crystal & symmetry & case & method & computed E$_{g}$ [eV] & expt. \\
\hline
TaTe$_{4}$ & P4/mcc, no. 124 & - & PBE0 & 0.00 & band gap 0 eV (metallic, no gap) \\
AgInI4 & P2/m & sheet, 1 layer & HSE06@PBE & 1.63 & - \\